Computed values

Within PET-OMAD-S (machine-learned potential), pyrite-type SiO2 (remark: without LO-TO splitting) is found to have a top optical phonon of 806 cm-1. Experiment gives SiO2 (P42/mnm) a highest zone-centre phonon of 966.2 cm⁻¹ (Raman).